Simulation summary

formula; space group; case; theory; remark; result; lab value
TiSTe; P3̄m1; -4.5% biaxial strain parallel to (0001); TM; -; density of states within about 0.2 eV of the Fermi level 0.502 states/eV per atom; -
HgAu₂GeTe₄; I4̄2m; [100] axis strained uniaxially by +0.5%; GGA-PBEsol; -; "density of states within about 0.2 eV of the Fermi level 0.170 states/eV per atom; energy relative to the unstrained cell 0.053 meV/atom; uniaxial stress, positive in tension 0.125 GPa"; -
VMgI₄; R3̄m; [112̄0] axis strained uniaxially by +3.6%; PBEsol+DMFT; -; "largest lasting moment of a d shell in the paramagnet 3.026 μB; largest instantaneous moment of a d shell 3.113 μB"; -
CsCl-type CsI; Pm-3m; -; LDA; without LO-TO splitting; highest zone-center phonon 68 cm⁻¹; highest zone-centre phonon = 63.7 cm⁻¹ (give or take 1.7)
Ga₄InP₅; R3m; [0001] axis strained uniaxially by +2%; HSE06; -; computed band gap 1.87 eV; -
Li2O; Fm-3m; +1.6% biaxial strain in the (110) plane; r²SCAN-L; -; volume 8.1 Å³ per atom; unstrained Li2O (Fm-3m): volume = 8.26 Å³/atom (diffraction)
PdIrGe; P6̄2m; -; SevenNet-l3i5 (machine-learned potential); -; "shear modulus (Hill average) 32.72 GPa; Young's modulus (Hill average) 92.52 GPa; elastic constant C11 233.6 GPa; elastic constant C12 172.5 GPa; elastic constant C13 154.4 GPa; elastic constant C33 197.4 GPa"; -
Ga₅P₄Sb; Imm2; +1% biaxial strain parallel to (100); HSE06; -; volume 22.2 Å³ per atom; -